First-principles data

tetragonal ZnIn2SiN4 [I-42m] / DFT (r2SCAN) / volume 12.7 Å³ per atom
orthorhombic molybdenum boride (Mo2B3) [Cmcm], (111) face / DFT (r2SCAN) / surface energy 1.86 J/m²
monoclinic Cu2GaAlSe2S2 [C2] / hybrid DFT (HSE06) / energy of formation -0.78 eV per atom
CaFe2O4-type MgAl2O4 / fully quasi-harmonic phonons in HSE06 (with r²SCAN's k-mesh correction) / mean linear thermal expansion at 300 K in the full quasi-harmonic approximation by HSE06 9.2 10⁻⁶/K [lab value: MgAl2O4 (cubic, Fd-3m): linear thermal expansion coefficient = 7.6 10⁻⁶/K (298 K)]
6H-Ba3InRu2O9, (10-10) face / DFT (r2SCAN) / surface energy 0.95 J/m²
Ga4SnSb2Te [I-42m] / r²SCAN+rVV10 / lattice thermal conductivity in its best direction at 300 K by the Boltzmann equation in r2SCAN 14.80 W/(m K)
tetragonal cesium nickel chloride (Cs2NiCl5) [P4/mmm] / r²SCANh / calculated least direct gap 1.64 eV / calculated band gap with spin-orbit coupling 1.61 eV / density 3.20 g/cm³ / energy above competing phases 51 meV/atom
rhombohedral calcium bismuth telluride (Ca3Bi2Te6) [R-3m] / r²SCANh / electronic permittivity 9.81 / lowest optical vibration at Γ 19 cm⁻¹ / highest vibration at Γ, with the longitudinal shift 228 cm⁻¹
Na4GeO4 [P-1] / hybrid DFT (HSE06) / calculated band gap 4.66 eV
monoclinic AgGeSiP3 [Cc] / r²SCAN+rVV10 / shear modulus 45 GPa / Young's modulus 115 GPa
orthorhombic sodium gadolinium titanium oxide (NaGdTi2O6) [Pmn21] / DFT (r2SCAN) (remark: the magnetic order is undecided) / largest atomic moment 6.87 μB / magnetisation 0.73 T / lead of parallel spins over the best other order 0.0 meV per magnetic atom
α-UO3 [P-3m1], spin-paired calculation / hybrid DFT (HSE06) / calculated least direct gap 3.41 eV / density 9.50 g/cm³ [lab value: UO3 (P21): band gap = 2.17 eV (experimental value quoted from Idriss); UO3 (α, hexagonal, P-3m1): density = 7.3 g/cm³]
rhombohedral intermetallic Ho2Tm2Ir3 [R-3m] / DFT (r2SCAN) / energy of formation -1.00 eV per atom
wurtz-stannite Ag2HgGeS4 [Pmn21], (010) surface / r²SCAN+rVV10 / surface energy 0.33 J/m²
hexagonal Mg2Ge3O8 [P63mc], (10-10) face / DFT (r2SCAN) / surface energy 1.31 J/m²
rhombohedral magnesium nickel oxide (MgNi4O8) [R-3m], temperature: 300, grain: 1 / Boltzmann equation in r²SCAN+U / mean width of the phonons, as a share of their frequency, at 300 K by the Boltzmann equation in r2SCAN+U 0.64 % / share of the lattice thermal conductivity that is tunnelling between modes at 300 K by the Boltzmann equation in r2SCAN+U 1.08 %